Simulation summary

Within r²SCAN, Y$_2$ZrZn$_3$ [#164] is found to have a volume of 21.1 Å³ per atom.

3R-MoS2 [R3m] was studied in r2SCAN+rVV10, where its volume equals 18.0 Å³ per atom. Measurements on it find a volume of 17.68 Å³/atom (diffraction).

ZrTa$_2$ [#194] was studied in r2SCAN+D3(BJ), where its volume equals 19.8 Å³ per atom.

Within rigid-ion Morse (force field), SrMg$_3$ZnO$_5$ [#8] is found to have a volume of 11.2 Å³ per atom.